Simulation summary

Nb3Au2 (I4/mmm), +2.4% biaxial strain in the (001) plane by r2SCAN => lowest optical phonon frequency at Γ (imaginary shown as negative) 87.62 cm⁻¹
famatinite Cu3SbS4 by r2SCAN => lowest optical phonon frequency at Γ (imaginary shown as negative) 73.16 cm⁻¹, directionally averaged lattice thermal conductivity κL at 300 K 6.415 W/m·K, in-plane (⊥ c) lattice thermal conductivity at 300 K 6.698 W/m·K, κL,c(300 K) 5.849 W/m·K, directionally averaged lattice thermal conductivity at 300 K without isotope scattering 6.461 W/m·K; vs experimental value: thermal conductivity 2.7 W/(m K) (famatinite, 300 K), thermal conductivity 3.4 W/(m K) (polycrystal, 98% dense, 300 K, laser flash), thermal conductivity 3.96 W/(m K) (polycrystal, 300 K)
AgHg2InS4 (I-42m), +3% uniaxial strain along [001], other dimensions held by PET-MAD-S 1.6 (machine-learned potential) => lowest optical phonon frequency at Γ (imaginary shown as negative) 21.33 cm⁻¹
BaCdCu (P-6m2) by HSE06 => lowest optical phonon frequency at Γ (imaginary shown as negative) 80.68 cm⁻¹
Pd2CuAl3 (P-3m1) by EAM (force field) => lowest optical phonon frequency at Γ (imaginary shown as negative) 43.62 cm⁻¹
CaBi2S3O (Cm) by PBEsol => lowest optical phonon frequency at Γ (imaginary shown as negative) 30.76 cm⁻¹
NOCl (P2_1/c) by PET-MAD-S 1.6+D3(BJ) (machine-learned potential) => lowest optical phonon frequency at Γ (imaginary shown as negative) 50.13 cm⁻¹
Ta4Mo (R-3m) by HISS => lowest optical phonon frequency at Γ (imaginary shown as negative) 119.7 cm⁻¹
TiS2 (P6_3mc) by r2SCAN+D3(BJ) => lowest optical phonon frequency at Γ (imaginary shown as negative) 29.39 cm⁻¹
VPt2S6 (C2/m) by r2SCAN+D3(BJ) (remark: doubtful: the run may have ended in a false, metastable or unconverged electronic or spin state) => lowest optical phonon frequency at Γ (imaginary shown as negative) -459.7 cm⁻¹
RbNaZn2P2 (P4mm) by PET-MAD-S 1.6 (machine-learned potential) => lowest optical phonon frequency at Γ (imaginary shown as negative) 81.95 cm⁻¹
GaAl2P2Sb (P3m1) by PET-MAD-S 1.6 (machine-learned potential) => lowest optical phonon frequency at Γ (imaginary shown as negative) 62.87 cm⁻¹, directionally averaged lattice thermal conductivity κL at 300 K 29.71 W/m·K, in-plane (⊥ c) lattice thermal conductivity at 300 K 35.77 W/m·K, κL,c(300 K) 17.59 W/m·K, directionally averaged lattice thermal conductivity at 300 K without isotope scattering 30.17 W/m·K
V6N (P-31m), on the lattice of Mn6N by PBEsol => lowest optical phonon frequency at Γ (imaginary shown as negative) -172.7 cm⁻¹
La2AuAg3 (Pmm2), at 1 GPa by PET-OMat-S (machine-learned potential) => lowest optical phonon frequency at Γ (imaginary shown as negative) 50.64 cm⁻¹
RbSrH2F (P4/mmm) by HSE06 => lowest optical phonon frequency at Γ (imaginary shown as negative) -36.16 cm⁻¹
AgTlSnCl5F (P1) by r2SCAN+rVV10 => lowest optical phonon frequency at Γ (imaginary shown as negative) 30.24 cm⁻¹